α-MgH2 in P42/mnm, (001) surface, 12.0 Å film
functional: PBE+D3
calculated band-gap energy: 3.4 eV

wurtzite ZnS, (101̄0) surface plane, 6.6 Å thick film
functional: optB86b-vdW
calculated band-gap energy: 2.3 eV
lab value: bulk ZnS (2H, P63mc): band gap 3.91 eV (2 K, gap at Gamma)

ordered Mg₀.₂₅Zn₀.₇₅O in No. 156, (112̄0) surface plane, 6.5 Å thick film
functional: HSE06@PBE
calculated band-gap energy: 3.6 eV
lab value: Mg0.25Zn0.75O (alloy, wurtzite, P63mc): band gap 3.8 eV (film, 300 K, optical absorption)

rock-salt RbH in Fm-3m, (110) surface, 12.6 Å film
functional: HSE06@PBE
calculated band-gap energy: 3.1 eV
lab value: bulk RbH (Fm-3m): band gap 4.91 eV (powder, optical transmission)